Calculated properties

1. monoclinic As3SbSe2Te4 in Pm, substitutional S impurity at the Se site (S_Se) (6-fold site), 1 in 8: PBEsol (remark: doubtful) a 6.879 Å, length of lattice vector b 4.019 Å, length of lattice vector c 9.761 Å, doped-site bond distance d_avg, averaged over the 6 nearest neighbours 3.058 Å, volume change per atom -0.120 %
2. orthorhombic Hf3SrBa2O9 in Cmmm, substitutional F impurity at the O site (F_O) (site 2 of 4), 5.56% F: r2SCAN a 5.870 Å, length of lattice vector b 17.58 Å, length of lattice vector c 4.156 Å, doped-site bond distance d_avg, averaged over the 2 nearest neighbours 2.165 Å, volume change per atom 0.415 %
3. tetragonal GaInZnTe4 in I-4, substitutional Li impurity at the Zn site (Li_Zn), 1 in 5: PBEsol a 5.978 Å, length of lattice vector c 12.06 Å, doped-site bond distance d_avg, averaged over the 4 nearest neighbours 2.734 Å, volume change per atom -0.403 %
4. tetragonal TiZrC2 in P4/mmm: PBE a 3.215 Å, length of lattice vector c 4.526 Å, theoretical density 5.791 g/cm3, mean nearest-neighbour (NN) spacing 2.263 Å, shortest nearest-neighbor distance 2.263 Å
5. tetragonal CsAuBr3 perovskite in I4/mmm, Te substituting for Br (5-fold site), 1 in 18: r2SCAN a 7.840 Å, length of lattice vector c 11.56 Å, average distance from the dopant atom to the nearest neighboring atom 2.525 Å, volume change per atom 1.638 %
6. MoWSi4, slab cut parallel to the (100) plane, about 8 Å thick ({001} on the underlying tetragonal axes): PBE a 3.224 Å, length of lattice vector b 6.447 Å, mean nearest-neighbour (NN) spacing 2.548 Å, z_max − z_min of the atomic positions 6.347 Å
7. orthorhombic TiHf2SiO8 in Cmm2: PBE a 6.545 Å, length of lattice vector b 6.599 Å, length of lattice vector c 6.093 Å
8. cubic Ru2Mg3 in P4132: PBEsol a 6.883 Å, theoretical density 5.604 g/cm3, mean nearest-neighbour (NN) spacing 2.688 Å, shortest nearest-neighbor distance 2.530 Å; vs observed: a = 6.929 Å (diffraction)
9. trigonal MoWS2Se2 in P3m1, substitutional Bi impurity at the W site (Bi_W), 1 in 4: PBE+D3(BJ) a 3.326 Å, length of lattice vector c 12.22 Å, doped-site bond distance d_avg, averaged over the 6 nearest neighbours 2.687 Å, volume change per atom 4.311 %
10. MoPAs in Cm: PBEsol a 8.769 Å, length of lattice vector b 3.205 Å, length of lattice vector c 7.579 Å
11. tetragonal Pt4Ru in I4/mmm: PBE a 2.765 Å, length of lattice vector c 19.86 Å
12. tetragonal SnSi2Ge3 in I-4m2, substitutional P impurity at the Ge site (P_Ge) (next to 2 Si and 2 Sn), under +1% of biaxial strain in the (001) plane, 1 in 15: PBEsol a 4.085 Å, length of lattice vector c 17.02 Å, doped-site bond distance d_avg, averaged over the 4 nearest neighbours 2.476 Å, volume change per atom -0.526 %